| formula | symmetry | case | lab value | method | remark | result |
|---|---|---|---|---|---|---|
| TaNbCu3Al3 | No. 99 | +3% biaxial strain in the (001) plane | - | mBEEF | - | volume 14.8 Å³/atom |
| CaMgLaAg | No. 216 | - | - | PET-MAD-S 1.6 (machine-learned potential) | - | shear modulus (Hill average) 18.77 GPa; Young's modulus (Hill average) 48.22 GPa; elastic constant C11 52.38 GPa; elastic constant C12 29.81 GPa; elastic constant C44 26.38 GPa; Poisson's ratio (Hill average) 0.285 |
| Rh4Bi4SeS3 | No. 146 | - | - | TASK | doubtful | electron effective mass 0.47 m_e |
| NiPt2Au9 | No. 12 | +3% biaxial strain in the (001) plane | - | DFT (r2SCAN) | without LO-TO splitting | highest zone-center phonon 187 cm-1 |
| platinum (Pt) | No. 225 | +0.5% biaxial strain in the (110) plane | unstrained Pt (Fm-3m): volume 15.08 Å³/atom (diffraction) | SOGGA | - | volume 14.9 Å³/atom |
| Ca2LaAlO | No. 123 | - | - | hybrid DFT (HSE06) | - | volume 23.7 Å³/atom |
| ScZn2Al3 | P6/mmm | - | - | DFT-PBEsol | - | density of states within about 0.2 eV of the Fermi level 0.458 states/eV per atom; shear modulus (Hill average) 29.48 GPa; Young's modulus (Hill average) 79.10 GPa; elastic constant C11 118.8 GPa; elastic constant C12 71.62 GPa; elastic constant C13 49.70 GPa |
| K2SnZn2Te4 | C2/m | - | - | DFT-PBEsol | - | volume 31.7 Å³/atom |
| CaNb2O5 | No. 59 | - | - | DFT-PBEsol | - | lowest optical phonon at the zone centre (negative if imaginary) -35.82 cm⁻¹ |
| InB6P7 | Imm2 | - | - | DFT-PBEsol | - | density of states within about 0.4 eV of the Fermi level 0.091 states/eV per atom; shear modulus (Hill average) 103.2 GPa; Young's modulus (Hill average) 249.2 GPa; Poisson's ratio (Hill average) 0.208; Vickers hardness (empirical estimate) 15.58 GPa; longitudinal speed of sound in a polycrystal 8.773 km/s |
| BaCd2O3 | No. 71 | - | - | DFT-PBEsol | - | electron effective mass 0.20 m_e |
| MgAg2SnSe4 | No. 121 | +1% biaxial strain in the (100) plane, other dimensions held | - | HSEsol | - | lowest optical phonon at the zone centre (negative if imaginary) 39.17 cm⁻¹ |
| HfZr2In9 | Fmmm | - | - | DFT (r2SCAN) | - | volume 22.3 Å³/atom |
| Hf3Mo2Pd | No. 123 | on the lattice of Nb3Mo2Pd | - | DFT (r2SCAN) | - | resistivity from phonons at 300 K (in the basal plane) 20.00 μΩ cm; resistivity from phonons at 300 K (along c) 32.02 μΩ cm; electron-phonon coupling constant λ 0.596; electrons' mean free path at 300 K 4.575 nm |
| CoCu2In2 | No. 156 | at 16 GPa | - | MVS | doubtful | spin polarisation near the Fermi level -49.90 % |
| Hf3C2N | I4/mmm | - | - | PET-OMAD-S (machine-learned potential) | - | formation energy -1.38 eV/atom |